Calculated properties

rhombohedral Sc2In2GaN5 [R3m, rhombohedral] (P = 5 GPa) was studied in PBEsol, where its dilatation ΔV/V equals -2.346 %.
Mg2Cd5Te7 [R3m] was studied in mBEEF (remark: doubtful: it includes the strain energy of another functional's geometry), where its ΔHf equals -0.69 eV per atom.
BaCa5O6 [C2/m] (+3% biaxial strain in the (001) plane) was studied in r2SCAN, where its strain energy per atom equals 16.44 meV per atom and its mean biaxial stress (tension positive) equals 5.805 GPa.
Within HSE06, NiCo6In [P4/mmm] is found to have a net magnetization of 1.43 μB per atom.
monoclinic Li5BiO5 [C2/m, monoclinic] was studied in MACE-MPA-0 (machine-learned potential), where its volume per atom equals 11.1 Å^3/atom. In the lab, Li5BiO5 (Cm) shows a volume of 10.52 Å³/atom (diffraction).
Within PBEsol, CaReF6 [R-3m] is found to have a largest on-site spin moment of 1.681 Bohr magnetons.
Pb3Si3N8 [P-6] (+0.8% biaxial strain in the (0001) plane) was studied in MS1, where its strain energy per atom equals 0.878 meV per atom and its mean biaxial stress (tension positive) equals 1.833 GPa.
Within HSE06, trigonal Ba2ZnO3 [P-3m1, trigonal] is found to have a calculated bandgap energy of 3.38 eV.
Within WC, orthorhombic Pt5Ni3 [Cmmm, orthorhombic] (ISPIN = 1) (remark: doubtful: it includes the strain energy of another functional's geometry) is found to have an energy with respect to the ferromagnetically initialized state of 24.87 meV per Ni atom.
tetragonal K2CP2 [I4/mmm, tetragonal] was studied in PBEsol+D3(BJ), where its calculated bandgap energy equals 1.50 eV.
monoclinic C2Cl6Zn [P21/c, monoclinic] (P = 2 GPa) was studied in HSE06+D3, where its calculated bandgap energy equals 4.66 eV.
tetragonal Cu3AsTe4 [I-42m, tetragonal] was studied in PET-MAD-S 1.6 (machine-learned potential), where its volume per atom equals 26.6 Å^3/atom.